DFT results

compound  space group  system  theory  remark  average electron effective mass [m_e]  expt.
C12H10Cl2ZnN2O4  P-1  using the C12H10Cl2HgN2O4 cell parameters  rVV10  doubtful  5.33  -
Cd6 S2 Se1 Te3  Cm  ε_biax = +2% in the (001) plane  mTASK  -  0.16  -
Pb4 S1 Sn1 Te4  I4/mmm  -  DFT (r2SCAN)  -  0.27  -
C1 N2 Na2  C2/m  ε_biax = +2% in the (001) plane  DFT (r2SCAN)  -  0.73  -
C6H12N3OP  R3m  at 4 GPa  DFT (r2SCAN)  -  0.93  -
Pb2 S1 Se3 Zn2  R3m  -  DFT (r2SCAN)  -  0.73  -
Cs2 Si1 Zn1  Cmcm  ε_biax = -2% in the (001) plane  DFT (r2SCAN)  doubtful  0.61  -
SrGe2I6  C2/m  +2% biaxial strain in the (001) plane  rev-vdW-DF2  -  0.50  -
Al1 Ga4 In1 N6  Pmm2  -  r2SCAN+D3(BJ)  -  0.18  -
Ag2 As2 Au1 K3  C2/m  ε_biax = -1.2% in the (001) plane  DFT (PBEsol)  -  0.19  -
C4H8N2O4  C2/m  +2.4% shear strain between [100] and [010]  OFR2  doubtful  1.84  -
MgHg2S3  Cc  -  hybrid DFT (HSE06)  -  0.16  -
OF2  Pnma  at 8 GPa  DFT (LDA)  -  1.48  -
Ba4 O10 Zr3  I4/mmm  -  DFT (r2SCAN)  -  0.54  -
rhombohedral KNbO3  -  -  hybrid DFT (HSE06)  -  0.82  -
Cd4 Hg2 S3 Se3  P3m1  using the Hg2Zn4S3Se3 cell parameters  TASK  -  0.14  -
thortveitite-type In2Si2O7  -  +1.6% uniaxial strain parallel to [001]  DFT (PBEsol)  -  0.35  -
Be2 Cu1 Sc1 Te4  I-42m  using the Be2CuGaTe4 cell parameters  TASK  -  0.47  -
Bi2 O2 Se1  Immm  using the Bi2O2S cell parameters  DFT (r2SCAN)  doubtful: a control may not isolate what it is meant to, or may not be quite as described  0.18  unstrained Bi2 O2 Se1 (body-centred tetragonal, I4/mmm): electron mass 0.14 m_e (single crystal, in the basal plane, 10 K, ARPES)
C6H5BrN2  P-1  at 4 GPa  DFT (LDA)  doubtful  1.75  -
SrGeF  R-3m  -  MS2  -  0.08  -
Y2AlInN4  Cmmm  -  DFT (r2SCAN)  -  0.13  -
Al4 O8 Si1  C2/m  ε_biax = -3.6% in the (001) plane  DFT (PBEsol)  -  0.42  -
Cr2 K1 O8 Rb1 Sr1  R3m  (0001) biaxial strain, ε_∥ = +4.5%, ε_⊥ = 0  hybrid DFT (HSE06)  -  2.74  -
Mg2 O3 Zn1  I4/mmm  (100) biaxial strain, ε_∥ = +1%, ε_⊥ = 0  DFT (LDA)  -  0.28  -
Hg1 Se2 Te2 Zn3  Amm2  -  DFT (PBEsol)  -  0.04  -
C2H5N3S3  Cc  -  OFR2  -  2.91  -
Cs2AgBiCl6 double perovskite  Fm-3m  -0.75% biaxial strain in the (001) plane  DFT (r2SCAN)  -  0.38  -
Mo1 O6 Sr3  P2_1/c  -  DFT (PBEsol)  -  0.97  -
gamma-N  -  at 1 GPa  r2SCAN+D3(BJ)  -  1.11  -
Pb2SnHf3O9  P4/mmm  -  DFT (r2SCAN)  doubtful  0.28  -
C6H12N2S4Sn  C2/c  -  HISS+SOC  doubtful  2.08  -